DFT results

When orthorhombic K₂AgBi in #63 (+0.75% uniaxial strain along [100]) is calculated with HSE06@PBE, the calculated smallest direct gap is 1.453 eV.
When MgSiN2 in P3m1 (on the lattice of MgGeN2) is calculated with HSEsol, the calculated smallest direct gap is 2.238 eV. Experiment gives MgSiN2 (Pna21) a smallest direct gap of 6.35 eV (film, optical transmittance).
We ran SCAN on hexagonal WSi₂ in #180 (+2.25% biaxial strain in the (10-10) plane) and found that its calculated smallest direct gap is 0.851 eV.
We ran HSE06@PBE on rutile GeO₂ (-2% biaxial strain in the (001) plane) and found that its calculated smallest direct gap is 3.566 eV. When unstrained GeO2 (rutile, P42/mnm) is measured, the band gap is 4.68 eV.
When 3C-GeC (+1.2% uniaxial strain along [111]) is calculated with HSE06+D3(BJ)-ATM, the calculated smallest direct gap is 4.106 eV.
When tetragonal Zr₃GeO₈ in #115 is calculated with PW91, the calculated smallest direct gap is 1.024 eV.
When tetragonal KLaSn₂O₆ in #123 is calculated with HSE06@PBE, the calculated smallest direct gap is 3.267 eV.
We ran HSE03 on tetragonal BaZnAsF in #129 and found that its calculated smallest direct gap is 0.868 eV.